According to PBEsol, Zr<sub>6</sub>CoInSb (P-62m) has a volume of 20.6 Å3/atom.

At the PBE level, Zn<sub>3</sub>Ga<sub>2</sub>O<sub>6</sub> (Cm) shows a volume of 11.6 Å3/atom.

At the BLYP level, Ni<sub>3</sub>Cu<sub>2</sub>Ag<sub>3</sub>Sn<sub>4</sub> (P2/m) (remark: doubtful: it relaxed to a cell whose proportions differ from the given one's by over 8%) shows a volume of 19.0 Å3/atom.

According to Stillinger-Weber (force field), Cd<sub>5</sub>HgSeTe<sub>5</sub> (P1) has a volume of 32.8 Å3/atom.

According to LDA, ordered Ge<sub>0.5</sub>Si<sub>0.5</sub>O<sub>2</sub> (P2<sub>1</sub>/c) has a volume of 8.3 Å3/atom.

According to MACE-MPA-0 (machine-learned potential), CuNbO<sub>3</sub> (R-3c) has a volume of 11.6 Å3/atom. As measured, CuNbO3 (C2/m) has a volume of 13.54 Å³/atom (diffraction).

According to CHGNet 0.3.0 (machine-learned potential), Ni<sub>3</sub>IrGe<sub>2</sub>Si<sub>2</sub> (I4mm) has a volume of 13.1 Å3/atom.

At the PET-OMat-S (machine-learned potential) level, Ni3Pt5GeSi3 (Pm) shows a volume of 14.2 Å3/atom.